Simulation summary

r²SCAN run on Gd2Si2O7 (space group P21/c) finished: V/N = 11.9 Å³ per atom; vs lab value: Gd2Si2O7 (P-1): volume = 12.29 Å³/atom (diffraction)
band alignment in G0W0 (on r2SCAN's bands) run on MgGeP2(110) slab (space group I-42d) (remark: about 0.3 eV less on a face of like energy) finished: EA (G0W0) = 3.86 eV, G0W0 hole injection barrier from InP at the lowest-energy surface = 0.18 eV, G0W0 limiting barrier height from InP = 0.18 eV
r²SCAN run on HfMnPt6 (space group Fm-3m) finished: modulus of rigidity (G) = 97 GPa, E-modulus = 255 GPa
r²SCAN run on Sc2Rh5SiB2 (space group P4/mbm) finished: {001} Wulff area fraction = 0.0 %
r²SCAN run on Ac4Pt3Te(10-12) slab (space group P63/mmc) finished: γ_surf = 0.87 J m⁻²
r²SCAN run on Sc3IrO (space group Cmcm), (010) surface finished: γ_surf = 1.27 J m⁻²
the study of adsorption in HSE06 (starting from r2SCAN's structures) run on Cu3Si2 (space group R-3m), (01-15) surface finished: E_ads of COOH (HSE06) = -0.61 eV, HSE06-calculated ΔΔE_ads(COOH − HCOO) = 0.961 eV, E_ads of HCOO (HSE06) = -1.58 eV
GGA-PBEsol run on TaGe2 (space group P6222), (11-20) surface finished: γ_surf = 1.73 J m⁻²
r²SCAN run on Ta3Co5 (space group Cmcm) (remark: the magnetic order is undecided) finished: net magnetic moment μ = 0.00 μB/atom
r²SCAN run on Ga16Sn7TcO32 (space group Cm) finished: V/N = 14.9 Å³ per atom
r²SCAN run on Ca2PtN2 (space group Immm) finished: net magnetic moment μ = 0.00 μB/atom
r²SCAN run on Rh7Ir3 (space group C2/m) finished: modulus of rigidity (G) = 185 GPa, E-modulus = 464 GPa
GGA-PBEsol run on InZr4N3 (space group P63/mmc), fluorine at an interstitial site (F(i)) finished: binding energy of a single interstitial F atom = 2.21 eV, V(host + one F atom) − V(host) = 7.6 Å³, change in the cell's net magnetic moment due to a single fluorine interstitial = 0.00 μB
r²SCAN run on langasite-type Sr3Ga3TaSi2O14 finished: E_f = -2.92 eV per atom
r²SCAN run on NaSCN (space group Pnma) finished: single-particle level of the hole polaron measured from the VBM = 1.70 eV, self-trapped hole (STH) binding energy = 0.51 eV
r2SCAN+U run on olivine FePO4 (space group Pnma) finished: B0 = 61 GPa; vs lab value: FePO4 (P3121): bulk modulus = 24.2 GPa (high-pressure neutron powder diffraction)
r²SCAN run on Ti4Mo2Si5 (space group Ibam) finished: crystal density = 5.38 g/cm3, energy relative to competing phases = 47 meV atom⁻¹, cohesive energy per atom = 5.52 eV per atom, DOS at EF = 0.44 per eV per atom
HSE run on half-Heusler ZrIrAs finished: calculated min. direct gap = 1.07 eV, calculated band gap including spin-orbit coupling = 0.88 eV
r2SCAN+rVV10 run on Sc3MgAl (space group Cmcm) finished: E-modulus = 104 GPa
r²SCAN run on Ba2GaHP4O14 (space group P-1) finished: r2SCAN electronic dielectric constant = 2.82
r2SCANh run on La7InAl7ZrO24 (space group Cm) finished: net magnetic moment μ = 0.00 μB/atom
r²SCAN run on La3Ir2Cu(001) slab (space group Pnma) finished: vacuum work function = 2.88 eV
r2SCAN+U run on Bi25FeO39 (space group P1) finished: modulus of rigidity (G) = 31 GPa, E-modulus = 77 GPa
r²SCAN run on BaAgTl3 (space group I4mm) finished: crystal density = 9.39 g/cm3, energy relative to competing phases = 19 meV atom⁻¹, cohesive energy per atom = 2.53 eV per atom, DOS at EF = 0.47 per eV per atom
r²SCAN run on Cs2Mg3SnP4(010) slab (space group Cm) finished: γ_surf = 0.53 J m⁻²
HSE run on BaY2CoO5 (space group Pnma) finished: E_f = -2.99 eV per atom
r2SCAN+rVV10 run on MgHgTeSe (space group R3m) finished: crystal density = 5.88 g/cm3, energy relative to competing phases = 98 meV atom⁻¹, cohesive energy per atom = 2.66 eV per atom
r²SCAN run on L12 Ni3Si(111) slab, non-spin-polarized finished: γ_surf = 2.17 J m⁻²
r2SCAN+U+rVV10 run on gamma-Fe2WO6 finished: modulus of rigidity (G) = 87 GPa, E-modulus = 229 GPa
r²SCAN run on Ba2Rh2In (space group C2/c), (11-1) surface (remark: on (11−1), O next to Ba, H to Ba and Rh) finished: r²SCAN barrier height ΔE‡ for dissociating adsorbed H2O = 0.06 eV, transition-state (TS) energy for H2O splitting at the r2SCAN level = -0.85 eV
r²SCAN run on TiIn31P32 (space group P-43m) finished: B0 = 69 GPa
r²SCAN run on Co2In2GeO8 (space group C2/m) finished: modulus of rigidity (G) = 72 GPa, E-modulus = 192 GPa